Calculations on Fe2Co4InAl intermetallic in R-3m with MACE-MPA-0 (machine-learned potential) yield a lowest ω_opt(Γ) (< 0 if imaginary) of 119.9 1/cm.
With PBE+D3(BJ), we obtain for Pb3GeSn2 in I-4m2 (3 GPa) a V/N of 34 Å^3/atom.
Calculations on Ni3Sb in R-3m with PET-OMat-S (machine-learned potential) yield an enthalpy of formation of 0.4 eV atom⁻¹. Measurements on Ni3Sb (δ, Pmmn) find a formation enthalpy of -75.3 kJ/mol.
Calculations on rock salt SnTe with LDA yield a G_VRH of 34.22 GPa, an aggregate Young's modulus Y (VRH) of 83.33 GPa, a c11 of 143.2 GPa, a c12 of 2.22 GPa, a c44 of 20.12 GPa and a Poisson's ratio νH in the Hill approximation of 0.218. Experiment gives SnTe (Fm-3m) a shear modulus of 19.7 GPa (ultrasonic pulse echo), a Young's modulus of 51.2 GPa (ultrasonic pulse echo), a C11 of 109.3 GPa (298 K), a C12 of 7.5 GPa (298 K), a C44 of 11.72 GPa (298 K) and a Poisson's ratio of 0.3 (ultrasonic pulse echo).
Calculations on CsCl-type CoAl with PBEsol (remark: without LO-TO splitting) yield an ω_max(Γ) of 342 1/cm.
Calculations on AlB3N3P in Cm (uniaxially strained by -0.5% along [001]) with LDA yield an a-axis lattice constant of 19.82 Å, a cell parameter along the b axis of 2.672 Å, a cell length c of 5.150 Å, a ρ of 3.304 g cm⁻³, a mean distance to the closest neighbouring atom of 1.623 Å and a smallest first-neighbour distance of nitrogen of 1.481 Å.
With PBEsol+D3, we obtain for CaSe2 in I4/mmm (+2% uniaxial strain along [001]) a ΔE vs. the undeformed cell of 1.496 meV per atom and a longitudinal stress in uniaxial tension (+) or compression (−) of 0.962 GPa.
With r2SCAN, we obtain for Pt2Pd2GeSi3 in Pm a V/N of 15 Å^3/atom.
Calculations on Ni3Au3Sn2 intermetallic in Pm (+1% biaxial strain in (001), no Poisson relaxation) with PBEsol yield a ΔE vs. the undeformed cell of 2.905 meV per atom and an avg. in-plane stress (+ = tension) of 3.066 GPa.
Calculations on GeBi2Te4 in I-4m2 with PBE (remark: doubtful: it includes the strain energy of another functional's geometry) yield an enthalpy of formation of 0.0 eV atom⁻¹. As measured, GeBi2Te4 (alloy, R-3m) has a formation enthalpy of -0.1688 eV/atom (quantitative DTA).
Calculations on a 2D sheet of CdSeMoO6 (in-plane strain: +0.5%, biaxial) with revTPSS yield a valence band maximum below the vacuum level of 8.5 eV.
Calculations on TiN (titanium nitride) (using the ZrN cell parameters) with PBE yield a c44 of 121.7 GPa, a Poisson's ratio νH in the Hill approximation of 0.148, a longitudinal wave speed cL in a polycrystal of 6.606 km s⁻¹, a transverse wave speed cT in a polycrystalline solid of 4.248 km s⁻¹ and an elastic-constant Debye temperature TD of 604.5 K. Experimentally, unstrained TiN (B1, Fm-3m) has a Debye temperature of 636 K (calorimetric, computed per mole of metal atoms, not per mole of all atoms, low-temperature specific heat). Experimentally, unstrained TiN (cubic, Fm-3m) has a Poisson's ratio of 0.19.